optPBE-vdW run on Mg2ZrO4 [C2/m] finished: ΔEf = -3.22 eV/atom
DFT (LDA) run on NbTiB₄ [P6/mmm], fixed ZrTiB₄ cell finished: calculated band-gap energy = 0.00 eV
DFT (r2SCAN) run on LiYS₂ [I4₁/amd] finished: low-frequency dielectric constant = 22.3
DFT (r2SCAN) run on Ru₂AgCu₃ [Amm2], at 1.5 GPa finished: unit cell dimension a = 4.442 Å, unit-cell edge length b = 2.511 Å, unit-cell parameter c = 14.29 Å, D_calc = 10.43 g cm⁻³, nearest-neighbor distance averaged over all atoms = 2.511 Å, min. Ru–1NN distance = 2.511 Å
HISS run on Na₂MnSnBr₆ [R3] finished: calculated band-gap energy = 3.65 eV
HSE06+BSE run on Mg₂SeBr₂ [P-3m1] finished: index of refraction n at a wavelength of 589 nm accounting for electron-hole attraction = 2.245
hybrid DFT (HSE06) run on GaAl₅N₃As₃ [P3m1] finished: calculated band-gap energy = 0.00 eV
DFT-PBEsol run on AlGa₂AsO₇ [Cm] finished: bulk modulus B = 154 GPa
hybrid DFT (HSE06) run on D022 TaPd₃, +1.2% uniaxial strain parallel to [100] (remark: without LO-TO splitting) finished: highest phonon wavenumber at q = 0 (without LO–TO splitting) = 218 cm^-1
DFT-PBEsol run on Sc6AlGaSi4 [C2/m], +0.8% biaxial strain in the (001) plane finished: lowest Γ-point phonon frequency excluding acoustic modes (imaginary reported as negative) = 98.25 cm^-1
optPBE-vdW run on NaLi3Be2Te2S2 [Cm] finished: volume per atom = 19.8 Å3/atom
WC run on GaB₂P₃ [P3m1] finished: ΔEf = -0.18 eV/atom
PET-OMAD-S (machine-learned potential) run on AgAl₃As₂Te₂ [P-4m2] (remark: without LO-TO splitting) finished: highest phonon wavenumber at q = 0 (without LO–TO splitting) = 364 cm^-1
PET-OMAD-S (machine-learned potential) run on InZnGaAl₂ [I4mm] finished: Hill shear modulus = 18.88 GPa, E_VRH = 51.32 GPa, single-crystal elastic constant C11 = 78.09 GPa, single-crystal elastic constant C12 = 54.25 GPa, single-crystal elastic constant C13 = 42.98 GPa, single-crystal elastic constant C33 = 111.1 GPa
DFT (LDA) run on K₃SbTe₃ [R3m] finished: volume per atom = 35.1 Å3/atom [expt.: K3SbTe3 (P213): volume = 40.09 Å³/atom (diffraction)]
DFT-PBEsol run on V₂TaSn [Cmcm], under biaxial strain of -1.5% in the (001) plane finished: volume per atom = 15.6 Å3/atom
hybrid DFT (HSE06) run on Na2HfF6 [P-31m] finished: calculated band-gap energy = 9.76 eV
DFT-PBEsol run on TaMnIr2 [P4/mmm] finished: density of states N(E) averaged over approximately EF ± 0.4 eV = 0.749 states/eV per atom, spin polarisation of the electronic states near the Fermi level = -30.58 %, largest single-site spin moment (m_max) = 2.062 μB
hybrid DFT (HSE06) run on CsSnI₃ [I4/mcm] finished: D_calc = 4.383 g cm⁻³, nearest-neighbor distance averaged over all atoms = 3.317 Å, unit cell dimension a = 8.716 Å, unit-cell parameter c = 12.61 Å, mean distance between the iodine site and the 2 closest atoms = 3.147 Å
hybrid DFT (HSE06) run on LiNaSO₄ [I-4] finished: lowest Γ-point phonon frequency excluding acoustic modes (imaginary reported as negative) = 115.0 cm^-1
DFT (r2SCAN) run on LuCuOS [R-3m] finished: ΔEf = -2.23 eV/atom
DFT-PBEsol run on Ag₂Cu₃Al₂ [C2/m] finished: volume per atom = 13.7 Å3/atom
CAM-B3LYP run on SrPdCl₆ [R-3] finished: calculated minimum vertical band gap = 5.511 eV
r2SCAN+SOC run on NbSi₅C₆ [P3m1] finished: volume per atom = 11.0 Å3/atom
WC run on GaAl₄Sb₅ [I-4m2] finished: hole effective mass (harmonic mean over directions) = 0.141 m0
PET-OMat-S (machine-learned potential) run on GaInSSe [R3m] finished: ΔEf = -0.38 eV/atom
hybrid DFT (HSE06) run on Li₂ScTlS₂Se₂ [P1], -2.25% strain along the [010] axis, no transverse cell relaxation finished: lowest Γ-point phonon frequency excluding acoustic modes (imaginary reported as negative) = 64.49 cm^-1
hybrid DFT (HSE06) run on LaLuS2 [P4/mmm] finished: volume per atom = 22.5 Å3/atom
hybrid DFT (HSE06) run on Ta₂ZnAl [Amm2] finished: lowest Γ-point phonon frequency excluding acoustic modes (imaginary reported as negative) = 77.32 cm^-1
DFT (r2SCAN) run on Li₃TaO₄ [C2/m], (001) in-plane biaxial strain of -3%, no out-of-plane cell relaxation finished: calculated band-gap energy = 2.76 eV [expt.: unstrained Li3TaO4 (alloy, Fm-3m): band gap = 4.65 eV]
DFT-PBEsol run on Ba4SiGeO8 [Pmn21] finished: ⟨ε∞⟩ = 3.733, directionally averaged long-wavelength refractive index = 1.932
DFT (r2SCAN) run on BaPdGeSi₂ [I4mm] finished: lowest Γ-point phonon frequency excluding acoustic modes (imaginary reported as negative) = 111.1 cm^-1